Au2CdGeSe4 [Amm2, no. 38] | MACE-MPA-0 (machine-learned potential) | mean atomic volume: 27.5 Å3/atom
In7P2As3Sb2 [Cm, no. 8] | DFT-PBEsol | formation energy from the elements: -0.14 eV/atom
HfGeO4 [I-4m2] | r²SCAN+rVV10 | calculated smallest direct gap: 4.063 eV
titanium aluminum carbide Ti3AlC2 [P63/mmc, no. 194], shear strain of +3% between the [1-100] and [0001] directions | HSE03 | calculated energy band gap: 0.00 eV [measured: unstrained Ti3AlC2 (MAX phase, P63/mmc): band gap 0 eV (a metal, no gap)]
Ti-Mo-Al compound Ti6MoAl5 [Cmmm, no. 65] | DFT-PBEsol | lowest optical phonon frequency at Γ (imaginary shown as negative): -31.62 1/cm
indium aluminum antimonide In2AlSb3 [Cmcm, no. 63] | MACE-MPA-0 (machine-learned potential) (remark: doubtful: it relaxed to a cell whose proportions differ from the given one's by over 8%) | formation energy from the elements: 0.03 eV/atom
lead iron tantalum oxide Pb2FeTaO6 [Pmm2, no. 25], uniaxial strain ∥ [001]: +1% | hybrid DFT (HSE06) (remark: not the ground state) | calculated energy band gap: 2.24 eV
hafnium titanium nitride Hf4TiN4 [I4/m, no. 87] | PBEsol+DMFT | largest local d moment surviving at long times in the paramagnet: 0.173 Bohr magnetons | largest instantaneous d-shell moment m_inst: 1.503 Bohr magnetons | QP mass enhancement: 1.100
lead niobium oxide PbNbO3 [Pm-3m, no. 221], keeping the PbTiO3 lattice | DFT-PBEsol | 589 nm reflectivity: 56.84 % | real part of the complex refractive index at 589 nm: 0.432 | optical extinction coefficient at a wavelength of 589 nm: 1.397 | real part of the complex refractive index at 193 nm: 2.698 | optical extinction coefficient at a wavelength of 193 nm: 1.790
Rh3Ir [P63/mmc] | r²SCAN-L (remark: doubtful: it includes the strain energy of another functional's geometry) | formation energy from the elements: 0.05 eV/atom
Pt-Ag-Cu-Al compound PtAgCuAl [Pmmm, no. 47], biaxially strained by -0.8% in the (001) plane | DFT (r2SCAN) | mean atomic volume: 14.3 Å3/atom
strontium silver arsenide SrAgAs [P63/mmc, no. 194] | MGGAC | calculated smallest direct gap: 0.701 eV
LiSb3O4F2 [Amm2, no. 38] | DFT (r2SCAN) | formation energy from the elements: -1.75 eV/atom
Cu7In [Fm-3m] | PET-OMAD-S (machine-learned potential) (remark: without LO-TO splitting) | highest phonon wavenumber at q = 0 (without LO–TO splitting): 257 1/cm
Ti3SbO2 [P-3m1, no. 164] | DFT-PBEsol | DOS near EF (about ±0.2 eV): 0.834 states/eV per atom
Ba-Mg-Ag compound BaMg2Ag4 [I4/mmm, no. 139] | TM | 589 nm reflectivity: 69.37 % | real part of the complex refractive index at 589 nm: 1.349 | optical extinction coefficient at a wavelength of 589 nm: 3.478 | real part of the complex refractive index at 193 nm: 0.826 | optical extinction coefficient at a wavelength of 193 nm: 1.313
Pb2SbTaO6 [R-3, no. 148], external pressure of 6 GPa | DFT (r2SCAN) | calculated smallest direct gap: 1.270 eV
magnesium scandium sulfide MgSc2S4 [R-3m, no. 166] | DFT (LDA) | calculated energy band gap: 1.64 eV [measured: MgSc2S4 (Fd-3m): band gap 3.0 eV (powder, 300 K, optical)]
Ba-Ir-Rh-In compound BaIrRh2In4 [R-3m, no. 166], biaxially strained by +1.5% in the (11-20) plane | PET-OMAD-S (machine-learned potential) | mean atomic volume: 22.4 Å3/atom
CaMn2C2 [Fddd], no spin | DFT-PBEsol | mean atomic volume: 11.3 Å3/atom
Ti-Ag compound Ti5Ag3 [P4/mmm, no. 123] | hybrid DFT (HSE06) | calculated energy band gap: 0.00 eV
VAu6Cu [P4/mmm] | DFT (r2SCAN) | DOS near EF (about ±0.4 eV): 0.648 states/eV per atom | maximum site-projected spin moment: 2.631 Bohr magnetons
Hf2TiSiO8 [P2/m, no. 10], external pressure of 9 GPa | MS-B86bl | mean atomic volume: 10.6 Å3/atom
calcium lead molybdenum oxide CaPbMo2O8 [I-4, no. 82] | DFT (r2SCAN) | electron effective mass: 2.12 mₑ
hafnium aluminum carbide Hf2Al2C3 [C2/m, no. 12] | MACE-MPA-0 (machine-learned potential) | mean atomic volume: 12.7 Å3/atom
NiGaSi2O6 [R3, no. 146], R3 atomic arrangement with 23% mixed pairs | DFT-PBEsol (remark: doubtful: the cell isn't fully relaxed) | mean atomic volume: 9.9 Å3/atom
BeZn3S3Se [P3m1, no. 156] | DFT-PBEsol | mean atomic volume: 18.7 Å3/atom
In3Se3S [R-3m, no. 166] | PBEsol+SOC | DOS near EF (about ±0.4 eV): 0.326 states/eV per atom
calcium indium antimonide CaIn2Sb [P4/mmm, no. 123] | PET-MAD-S 1.6 (machine-learned potential) | formation energy from the elements: -0.50 eV/atom
sodium manganese iodide Na2MnI6 [Fm-3m, no. 225] | hybrid DFT (HSE06) | calculated energy band gap: 0.00 eV
Mo2RhCo [P4/mmm] | HSEsol | calculated energy band gap: 0.00 eV
BaYCo4P4 [P4/mmm], at 3 GPa | DFT-PBEsol | elastic stiffness coefficient c33: 177.4 GPa | elastic stiffness coefficient c44: 89.09 GPa | Poisson's ratio from the Hill-averaged bulk and shear moduli: 0.252 | vL (polycrystal): 6.100 km/s | aggregate shear-wave velocity VS: 3.514 km/s | Debye temperature from elastic constants: 473.5 K